Computed values

Compound; Space group; System; Functional; Remark; Result; expt.
BaSi; -; (100) film, about 7 Å thick; DFT-PBEsol; -; "cell length a 4.082 angstrom; b-axis lattice constant 11.89 angstrom; mean distance to the closest neighbouring atom 2.872 angstrom; thickness between the outermost atoms 4.784 angstrom"; -
ThCr2Si2-type SrCo2P2; I4/mmm, no. 139; -; DFT-PBEsol; -; "cell length a 3.739 angstrom; unit-cell edge length c 11.44 angstrom; crystallographic density D_x 5.552 g cm⁻³; mean distance to the closest neighbouring atom 2.386 angstrom; shortest nearest-neighbor distance 2.196 angstrom"; a = 3.776, c = 11.625 Å (synchrotron powder X-ray diffraction at 10 K)
GaAl4As3Sb2; Cm, no. 8; Sn on the Al site (Sn_{Al}) (site 4 of 4), site fraction 1/12; DFT (LDA); doubtful; "net spin magnetization integrated over the cell 0.080 μ_B; maximum local spin moment 0.014 μ_B"; -
Mg2CdZn2O5; R3m, no. 160; Fe on the Zn site (Fe_{Zn}) (site 2 of 2), with 25% iron; LAK; doubtful: the moment doesn't fit the electron count, so bands are partly filled on this k-mesh; "net spin magnetization integrated over the cell 4.325 μ_B; maximum local spin moment 3.819 μ_B"; -
CdMgSSe; R3m, no. 160; -; DFT-PBE; -; E_f -1.0 eV atom⁻¹; -
InGa3Al2As2Sb4; Cm, no. 8; -; DFT-PBE; -; volume 29 Å³/atom; -
CsK3; P4/mmm; (110) surface, 15.1 Å film; PBE+D3(BJ); -; work function Φ 2.3 eV; -
PbCdSSe (11-20); R3m, no. 160; 6.3 Å thick film; PET-MAD-S 1.6 (machine-learned potential); -; surface energy per unit area 0.4 J/m^2; -
CuPt-type InGaP2 (11-20); -; 6.0 Å thick film; DFT (r2SCAN); -; theoretical minimum direct energy gap 0.919 eV; bulk Ga0.5In0.5P (CuPt-ordered, R3m): band gap 1.85 eV (298 K, ordered alloy, smallest gap observed)
aluminium arsenide (AlAs); -; (110)-oriented film, roughly 12 angstroms thick; DFT (r2SCAN); -; E_vac − E_CBM 4.3 eV; -
BaTaO3; Pm-3m, no. 221; Nb on the Ta site (Nb_{Ta}), with 12.5% niobium; DFT-PBEsol; doubtful; DOS near E_F (about ±0.4 eV) 0.249 states/eV per atom; -
Sc2InAl2N5; R3m; -; PET-OMat-S (machine-learned potential); -; E_f -1.1 eV atom⁻¹; -
InAl3N4; P3m1, no. 156; Ge on the Al site (Ge_{Al}) (site 1 of 3), site fraction 1/12; DFT-PBEsol; -; substitutional energy 3.3 eV; -
InGaAl2Se6; P1, no. 1; -; DFT-PBEsol; -; B_0 30 GPa; -
In2PSb; P3m1, no. 156; -; DFT-PBEsol; without LO-TO splitting; highest-frequency Γ mode without LO–TO splitting 296 1/cm; -
RbAuO2; Cmcm; (100) surface, 7.1 Å film; DFT-PBE; -; E_vac − E_CBM 2.9 eV; -